According to r2SCAN, the (1 1 0) surface plane of Mn$_3$Co$_4$Al intermetallic (#139) has an E$_{surf}$ of 2.24 J m⁻².
At the band alignment in G0W0 (on r2SCAN's bands) level, the (1 0 0) surface plane of YVO$_4$ (yttrium orthovanadate) (#141) (against: water) shows a G0W0 driving force for photocatalytic hydrogen evolution at pH 7 of 0.24 eV, a G0W0 driving force for oxygen evolution at pH 7 of 3.74 eV and a G0W0 limiting driving force for water splitting at pH 7 of 0.24 eV.
At the r2SCAN+rVV10 level, La$_2$NBr$_2$ (#166) shows a bulk modulus of 37 GPa.
At the r2SCAN level, ZrNi3Ge2 (C2/m) shows a cell volume per atom of 13.8 Å³ per atom.
At the GW (G₀W₀@HSE06) level, Ag2CdSnS4 (Pm) (start: HSE06) shows a computed bandgap of 0.76 eV.
According to r2SCAN+rVV10, against HSE06's band edges, the Cd interstitial in ZrSnO$_3$ (zirconium tin oxide) (#148) has a donor ionization energy ΔE$_D$ from the conduction band edge of 2.17 eV, an acceptor charge transition level referenced to the VBM of 1.96 eV and a deepest defect transition level, from the nearer of the VBM and CBM of 0.98 eV.
According to r2SCAN+rVV10, CsEuAsSe$_3$ (#14) (remark: the magnetic order is undecided) has a magnetization M of 1.17 μB/atom.
According to HSE06, alpha-Al$_4$SiC$_4$ has a computed minimum vertical gap between the valence and conduction bands of 2.67 eV, a density of 3.05 g/cc and an E$_{compound}$ − E$_{competing}$ phases of 51 meV/atom. Experiment gives it a smallest direct gap of 3.2 eV (hexagonal wurtzite-type Al4SiC4, phase modulated spectroscopic ellipsometry) and a density of 3.03 g/cm³ (hexagonal).
According to HSE06, MgZnSnO$_4$ (magnesium zinc tin oxide) (#74) has a magnetization M of 0.00 μB/atom.
At the r2SCAN level, a neutral vacant Y site in YPt$_2$Al intermetallic (#194) (Y-rich) shows a defect formation energy of 4.90 eV.
At the r2SCAN level, Ti$_4$AgGaC$_2$ (titanium silver gallium carbide) (#187) shows a cell volume per atom of 13.9 Å³ per atom.
At the r2SCAN+rVV10 level, CaTaO4 (P-1) shows a density of 5.67 g/cc, an E$_{compound}$ − E$_{competing}$ phases of 92 meV/atom and an E$_{coh}$ of 6.64 eV per atom.